Computed values

When InGeS3 in P-31m is calculated with HSE06+D3(BJ), the computed VBM–CBM gap is 1.98 eV.
We ran DFT-HSE06 on RbScGaF7 in Amm2 (-2.4% uniaxial strain along [001]) and found that its computed VBM–CBM gap is 7.29 eV.
We ran DFT-PBEsol on tetragonal Y4Sc3 in #139 and found that its computed VBM–CBM gap is 0.00 eV.
When ZnGa2Po4 in Ama2 is calculated with DFT-r2SCAN, the computed VBM–CBM gap is 0.00 eV.
We ran DFT-HSE06 on hexagonal Cr4Al23 in #194 and found that its computed VBM–CBM gap is 0.00 eV.
We ran DFT-HSE06 on orthorhombic Cu2GeS3 in #44 (biaxially strained by +1.5% in the (100) plane) (remark: doubtful) and found that its computed VBM–CBM gap is 0.75 eV. Experiment gives unstrained Cu2GeS3 (Cc) a band gap of 1.59 eV (exciton photoluminescence).
When monoclinic ordered Hf0.6Ti0.4SSe in #8 (biaxially strained by -2% in the (010) plane) is calculated with rVV10, the computed VBM–CBM gap is 0.00 eV.
When orthorhombic ordered Sc0.625Ga0.375N in #65 is calculated with DFT-HSE06, the computed VBM–CBM gap is 1.87 eV.
We ran HISS on ReSnTeS2Se in Cm (+3% biaxial strain in the (010) plane) and found that its computed VBM–CBM gap is 0.00 eV.
We ran DFT-HSE06 on rhombohedral Al2Ga2BP5 in #160 (ordered R3m structure with 29% unlike-atom pairs) and found that its computed VBM–CBM gap is 1.67 eV.
We ran DFT-PBEsol on cotunnite HfO2 in #62 (uniaxial strain ε = +2% along [010]) and found that its computed VBM–CBM gap is 3.48 eV. In the lab, unstrained HfO2 (phase not stated) shows a band gap of 5.68 eV (approximate value).
When tetragonal Mn5Mo2 in #139 is calculated with DFT-HSE06, the computed VBM–CBM gap is 0.00 eV.
We ran DFT-r2SCAN on AsP in C2/m (at 0.5 GPa) and found that its computed VBM–CBM gap is 0.00 eV. When AsP (alloy, Cmce) at ambient pressure is measured, the band gap is 0.23 eV (FTIR absorption).
We ran mBJ on zircon-type ScPO4 in #141 ([100] axis strained by +2.4%, remaining dimensions unchanged) and found that its computed VBM–CBM gap is 5.60 eV. As measured, unstrained ScPO4 (I41/amd) has an optical gap of 7.5 eV (powder, exciton peak in VUV luminescence excitation spectrum).
We ran DFT-HSE06 on orthorhombic NbC in #71 (in the NbB lattice) and found that its computed VBM–CBM gap is 0.00 eV. As measured, unstrained NbC (NaCl type, Fm-3m) has a band gap of 0 eV (a metal, no gap).
We ran evGW@r2SCAN on trigonal ZnNi2Br6 in #162 and found that its computed VBM–CBM gap is 5.44 eV.
When orthorhombic PbZn2O3 in #71 is calculated with DFT-PBEsol, the computed VBM–CBM gap is 1.61 eV.
When S in Pnnm is calculated with HSE06+D3(BJ), the computed VBM–CBM gap is 3.17 eV. When S (native sulfur, Fddd) is measured, the band gap is 2.6 eV (approximate).
We ran DFT-PBEsol on Zr4Te5S in C2/m (-1.5% biaxial strain in the (010) plane) and found that its computed VBM–CBM gap is 0.00 eV.
When monoclinic La2Pd4Pt2Ga in #12 is calculated with DFT-PBEsol, the computed VBM–CBM gap is 0.00 eV.
We ran DFT-HSE06 on MgCu2O3 in Cmmm and found that its computed VBM–CBM gap is 0.00 eV. As measured, MgCu2O3 (Pmmn) has a band gap of 1.0 eV.
We ran rSCAN on tetragonal MgSnBi2 in #123 and found that its computed VBM–CBM gap is 0.00 eV.
We ran DFT-PBEsol on tetragonal Sc3CoPt2 in #123 (pressurized to 8 GPa) and found that its computed VBM–CBM gap is 0.00 eV.
We ran DFT-HSE06 on paramelaconite (Cu4O3) (remark: doubtful) and found that its computed VBM–CBM gap is 1.81 eV. Experiment gives Cu4O3 (I41/amd) a band gap of 1.5 eV (film, optical absorption).